[DFT-HSE06] K2LiF4 in C2/m, no. 12: calculated band gap = 0.1 eV
[evGW0] Ruddlesden-Popper distrontium titanate in I4/mmm, no. 139, at the r2SCAN geometry: calculated band gap = 4.2 eV; vs experimental value: band gap 3.52 eV (powder, 295 K, diffuse reflectance)
[G0W0 from r2SCAN] K2Ce(PO4)2 in I41/amd, no. 141, at the r2SCAN geometry: calculated band gap = 3.7 eV; vs experimental value: K2Ce(PO4)2 (P21/c): band gap 2.46 eV (optical absorption)
[DFT-HSE06] LiNpN2 in I41/amd: calculated band gap = 1.1 eV
[DFT-HSE06] SrMnAsO6 in P312, no. 149: calculated band gap = 0.2 eV
[G0W0 from r2SCAN, plus r2SCAN's shift by spin-orbit coupling] wurtzite-stannite Cu2CdSiS4, at the r2SCAN geometry: calculated band gap = 2.3 eV; vs experimental value: band gap 2.52 eV (powder, UV/Vis/NIR diffuse reflectance)
[DFT-HSE06] Ba4PS2 in Cmcm, no. 63: calculated band gap = 0.3 eV
[r2SCAN+rVV10] Y7BBr12 in R-3, no. 148: calculated band gap = 0.0 eV
[evGW0] Ag5SbS4 in Cmc21, on the r2SCAN structure: calculated band gap = 1.7 eV; vs experimental value: band gap 1.62 eV (stephanite, powder, diffuse reflectance spectroscopy)
[GW (G0W0 from r2SCAN)] CoAuS2 in R-3m, no. 166: calculated band gap = 1.0 eV
[evGW0] BaV2O5(SeO3) in Pnma, on the r2SCAN structure: calculated band gap = 3.9 eV; vs experimental value: band gap 2.13 eV (powder, UV-vis diffuse reflectance)
[DFT-HSE06] K3PbCe3S8 in R-3m, no. 166: calculated band gap = 1.2 eV
[r2SCAN+U+rVV10] K2Mn2Br7 in P-1, no. 2: calculated band gap = 0.3 eV
[DFT-HSE06] LaMnNi4H7 in F-43m: calculated band gap = 0.5 eV
[r2SCAN+rVV10] Cs9InO4 in I4/mcm, no. 140: calculated band gap = 0.0 eV
[GW (G0W0 from r2SCAN)] Zr2Ni2InBi in I-42d, no. 122: calculated band gap = 0.6 eV
[DFT-HSE06] Ba0.312Sr2.688GeO in Pnma, no. 62, randomly mixed alloy: calculated band gap = 0.7 eV
[DFT-HSE06] P3Te2O12 in R-3, no. 148: calculated band gap = 1.3 eV
[G0W0 from r2SCAN] Cu3SbSe3 in Pnma, no. 62, at the r2SCAN geometry: calculated band gap = 1.3 eV; vs experimental value: optical gap 0.95 eV (roughly, from a Tauc plot for an indirect gap, at room temperature, by optical absorption, on a powder)
[G0W0 from HSE06] barite-type barium chromate(VI), at the r2SCAN geometry: calculated band gap = 5.4 eV; vs experimental value: band gap 2.6 eV
[GW (G0W0 from r2SCAN)] RhSbS in P213, no. 198: calculated band gap = 1.4 eV
[G0W0 from HSE06] pyrite-type RuS2 in Pa-3, on the r2SCAN structure: calculated band gap = 1.6 eV; vs experimental value: band gap 1.38 eV
[DFT-r2SCAN] Ca4AgZn2 in I4/mmm, no. 139: calculated band gap = 0.0 eV
[DFT-HSE06] Sr2CaRuO6 in Fm-3m, no. 225: calculated band gap = 0.6 eV